Computed values

| formula | space group | method | result | measured |
|---|---|---|---|---|
| La2 Mn2 O3 Se2 | I4/mmm, tetragonal | DFT-HSE06 | average volume per atom 18 Å^3/atom | - |
| anti-Ruddlesden-Popper Ba4Sb2O | I4/mmm | r2SCAN+rVV10 | lattice mismatch strain on Si(001) (best symmetry-preserving match) 3.6 %; minimum matching area on Si(001) within 2% lattice mismatch 133 Å²; misfit strain for the best simple lattice match to Si(001) 3.6 % | - |
| B2 O6 Si1 Sr1 | I-42d, tetragonal | DFT-r2SCAN | formation enthalpy -2.9 eV per atom | - |
| Co2TaAl | Fm-3m | DFT-r2SCAN | maximum local moment m_max 1.18 μ_B; saturation magnetization 0.45 T; absolute spin polarisation at the Fermi level 100 %; magnetic energy difference ΔE = E_other − E_FM (lowest-energy other order) 126 meV per magnetic atom | ordered moment = 0.75 μB (for Co), saturation moment per atom = 0.375 μB |
| Heusler Co2TiSi | - | DFT-r2SCAN | total magnetic moment per atom 0.5 μB/atom | saturation moment per atom = 0.49 μB (L2_1) |
| Th2Co15Br2 | P-3 | DFT-r2SCAN | theoretical density 7.99 g/cm^3; E_hull (compound itself excluded from the hull) 89 meV/atom; cohesive energy (E_coh) 4.72 eV per atom; density of states at the Fermi energy 0.50 per eV per atom | - |
| O1 Ra4 Sb2 | I4mm, tetragonal | r2SCAN+rVV10 | total magnetic moment per atom 0.0 μB/atom | - |
| As1 Cs1 Sr1 | P4/nmm, tetragonal | mBJ | calculated offset of the smallest direct gap above E_g from the modified Becke–Johnson (mBJ) potential 0.14 eV | - |
| Mn5Ir2PtTe2 | P4/nmm | DFT-r2SCAN | formation enthalpy -0.5 eV per atom | - |
| tetragonal SrHfO3 | I4/mcm | DFT-r2SCAN | theoretical density 7.63 g/cm^3; E_hull (compound itself excluded from the hull) 7 meV/atom; cohesive energy (E_coh) 6.98 eV per atom | SrHfO3 (orthorhombic perovskite, Pnma): density = 7.6 g/cm³ |
| iron trifluoride | P-62c, hexagonal | r2SCAN+U | average volume per atom 12 Å^3/atom | FeF3 (R-3c): volume = 12.98 Å³/atom (diffraction) |
| sodium ferrite | I-42d, tetragonal | DFT-r2SCAN | average volume per atom 13 Å^3/atom | NaFeO2 (Pna21): volume = 13.60 Å³/atom (diffraction) |